Simulation summary

We ran DFT-LDA on (Li, B) co-doped layered hexagonal ZnO with 16.7% Li and 16.7% B on the cation sites, layers held flat (fully relaxed, single Zn32Li8B8O48 SQS) (remark: not checked against measurements) and found that its lattice constant a is 3.245 Å and its lattice constant c is 4.423 Å.
We ran GGA-PBEsol on (La, N) co-substituted perovskite SrTiO3 (1 La on Sr sites and 1 N on O sites per 8 formula units) (most stable configuration found, fully relaxed, P1 symmetry, pseudocubic a ≤ b ≤ c) (remark: not checked against measurements) and found that its lattice constant a is 3.876 Å, its lattice constant b is 3.881 Å, its lattice constant c is 3.926 Å, its volume per formula unit is 59.06 Å³, its mean bond angle at the anions that join octahedra is 168.7 degrees and its largest deviation of a cell angle from 90° is 0.1 degrees.
We ran r2SCAN+rVV10 on Zr-doped Pca21 HfO2, 50% of cation sites, with (010)-layered dopants occupying adjacent cation planes in sequence (variable-cell relaxation to zero stress, Hf16Zr16O64 supercell) and found that its lattice constant a is 5.250 Å, its lattice constant b is 5.040 Å and its lattice constant c is 5.063 Å.
When ZrP in Fm-3m is calculated with GGA-PBEsol, the lattice constant a is 5.2346 Å. Experiment gives it a = 5.263 Å (α, NaCl type).
When erbium-doped zinc blende GaN, 25 at.% on the cation sublattice (fully relaxed, single Ga36Er12N48 SQS) is calculated with r2SCAN meta-GGA (remark: not checked against measurements), the lattice constant a is 4.674 Å.
When (Y, Al) co-substituted perovskite CaTiO3 (3 Y on Ca sites and 3 Al on Ti sites per 8 formula units) (SG P1, 1 SQS cell, unstressed, pc axes a ≤ b ≤ c) is calculated with r2SCAN+rVV10 (remark: not checked against measurements), the lattice constant a is 3.754 Å, the lattice constant b is 3.766 Å, the lattice constant c is 3.779 Å and the volume per formula unit is 53.43 Å³.
When B-doped wurtzite AlN with B on 16.7% of cation sites ((0001) film, +1% epitaxial strain, one Al40B8N48 SQS supercell) is calculated with DFT-LDA (remark: not checked against measurements), the lattice constant a is 3.032 Å and the lattice constant c is 4.781 Å.
When wurtzite AlN with Mg on 8.33% of the cation sites and Hf on 8.33% of the cation sites ((0001) film at -3% biaxial strain, one quasi-random Al40Mg4Hf4N48 cell) is calculated with r2SCAN+rVV10 (remark: not checked against measurements), the lattice constant a is 3.076 Å and the lattice constant c is 5.105 Å.
We ran DFT-LDA on cubic rocksalt (B1) AlN with 16.7% ytterbium substitution on the cation sublattice (fully relaxed, single Al40Yb8N48 SQS) (remark: not checked against measurements) and found that its lattice constant a is 4.170 Å.
We ran GGA-PBEsol on Ba-doped SrTiO3 perovskite (1 Ba replacing Sr per 4 f.u.) ((001) film clamped to the lattice of SrMoO3, space group Pmm2, pseudocubic axes a ≤ b) (remark: not checked against measurements; for one orientation of the dopants; its symmetry isn't settled) and found that its lattice constant a is 3.951 Å, its lattice constant b is 3.951 Å, its lattice constant c is 3.887 Å, its volume per formula unit is 60.69 Å³ and its mean bond angle at the anions that join octahedra is 173.6 degrees.
When Zr-doped SrTiO3 perovskite (1 Zr replacing Ti per 4 f.u.) (coherently strained (110) film, biaxial ε_∥ = -2%, P1 symmetry, referred to pseudocubic axes with b ≥ a) is calculated with r2SCAN+rVV10 (remark: not checked against measurements; for one orientation of the dopants), the lattice constant a is 3.939 Å, the lattice constant b is 3.950 Å, the lattice constant c is 3.874 Å, the volume per formula unit is 60.23 Å³, the mean bond angle at the anions that join octahedra is 165.0 degrees and the largest deviation of a cell angle from 90° is 2.0 degrees.
We ran r2SCAN meta-GGA on Sc4Ir7Si6 in Im-3m and found that its lattice constant a is 8.024 Å.
When ZrO2 (polar orthorhombic Pca2₁) doped with La on 12.5% of the cation sublattice and charge-balanced by vacancies on 3.12% of O sites ((001) film, +2% epitaxial strain, one Zr28La4O62 SQS supercell) is calculated with r2SCAN meta-GGA (remark: not checked against measurements; the polar phase is strongly distorted), the lattice constant a is 5.401 Å, the lattice constant b is 5.253 Å and the lattice constant c is 5.152 Å.
We ran GGA-PBEsol on perovskite-structured KTaO3 ((001) layer biaxially strained by -2%, P4mm space group, pseudocubic a axis no longer than b) (remark: not checked against measurements) and found that its lattice constant a is 3.907 Å, its lattice constant b is 3.907 Å, its lattice constant c is 4.060 Å, its volume per formula unit is 61.97 Å³ and its mean bond angle at the anions that join octahedra is 174.6 degrees.
We ran r2SCAN meta-GGA on LuNi2Ge2 in I4/mmm and found that its lattice constant a is 3.983 Å and its lattice constant c is 9.716 Å.
We ran HSE06 hybrid DFT on wurtzite Al0.75Sc0.25N with zirconium substituted on 18.8% of cation sites and a compensating cation-vacancy concentration of 6.25% of cation sites (fully relaxed, single Al24Sc12Zr9N48 SQS) (remark: not checked against measurements) and found that its lattice constant a is 3.429 Å and its lattice constant c is 4.657 Å.
When B1 hafnium carbide is calculated with RPBE, the lattice constant a is 4.679 Å. As measured, it has a = 4.638 Å.
We ran GGA-PBEsol on anatase TiO2:Al,F (2 Al replacing Ti, 2 F replacing O, 8-formula-unit cell) (most favorable arrangement found, P2221 symmetry, no external stress, a ≤ b in the ideal anatase frame) (remark: not checked against measurements) and found that its lattice constant a is 3.734 Å, its lattice constant b is 3.734 Å, its lattice constant c is 9.564 Å and its volume per formula unit is 33.35 Å³.
When wurtzite AlN with P on 4.17% of the anion sites (stress-free, Al48P2N46 cell) is calculated with r2SCAN meta-GGA (remark: not checked against measurements), the lattice constant a is 3.139 Å and the lattice constant c is 5.025 Å.
We ran DFT-LDA on Be-Ti co-doped wurtzite GaN with 8.33% Be and 8.33% Ti on the cation sites (fully relaxed, single Ga40Be4Ti4N48 SQS) (remark: not checked against measurements) and found that its lattice constant a is 3.136 Å and its lattice constant c is 5.086 Å.
When polar orthorhombic (Pca21) HfO2 ((111) film at +2% biaxial strain) is calculated with GGA-PBEsol (remark: not checked against measurements), the lattice constant a is 5.277 Å, the lattice constant b is 5.059 Å and the lattice constant c is 5.073 Å.
We ran DFT-LDA on a (100) superlattice of rutile TiO2 and GeO2 (2 and 1 cation planes in turn, stress-free, space group Pnnm, the ideal rutile cell's axes) (remark: not checked against measurements) and found that its lattice constant a is 4.511 Å, its lattice constant b is 4.508 Å, its lattice constant c is 2.894 Å and its volume per formula unit is 29.42 Å³.
When Pca2₁ HfO2 with La on 6.25% and Nb on 6.25% of the cation sites ((001) film, +2% epitaxial strain, one Hf28La2Nb2O64 SQS supercell) is calculated with DFT-LDA (remark: not checked against measurements), the lattice constant a is 5.307 Å, the lattice constant b is 5.118 Å and the lattice constant c is 4.968 Å.
We ran HSE06 hybrid DFT on Be-Ge co-doped wurtzite GaN with 8.33% Be and 8.33% Ge on the cation sites (fully relaxed, single Ga40Be4Ge4N48 SQS) (remark: not checked against measurements) and found that its lattice constant a is 3.152 Å and its lattice constant c is 5.125 Å.